Calculations on cubic titanium arsenide (TiAs) (space group Fm-3m) (-3% biaxial strain in the (001) plane) with r²SCAN yield a calculated band gap E_g of 0.0 eV. Experiment gives unstrained TiAs (P63/mmc) a band gap of 0 eV (metallic, no gap).

With HSE06, we obtain for tetragonal Sr2HfZrO6 (space group I4/m) (-1% biaxial strain in the (110) plane) a calculated band gap E_g of 5.4 eV.

Calculations on rhombohedral La2PbHfO6 (space group R-3) (at 4 GPa) with vdW-DF-cx yield a calculated band gap E_g of 2.3 eV.

Calculations on ZnO (space group F-43m) (+2% biaxial strain in the (111) plane, other dimensions held) with GW (G₀W₀@PBE) yield a calculated band gap E_g of 1.5 eV. In experiments on unstrained ZnO (zinc blende, F-43m), the band gap is 3.27 eV.

Calculations on orthorhombic K2AuAs (space group Cmcm) (+1% biaxial strain in the (001) plane) with HSE06@PBE yield a calculated band gap E_g of 1.5 eV.

Calculations on InGaSSe (space group P-6m2) (-1.5% biaxial strain in the (0001) plane) with HSE06@PBE yield a calculated band gap E_g of 1.6 eV.

Calculations on BN (space group F-43m) with GW (G₀W₀@LDA) yield a calculated band gap E_g of 6.3 eV. Experimentally, it has a band gap of 6.27 eV (β, indirect).

Calculations on monoclinic MgZnSiO4 (space group C2/m) (-3% uniaxial strain along [010], other dimensions held) with PBE yield a calculated band gap E_g of 3.3 eV.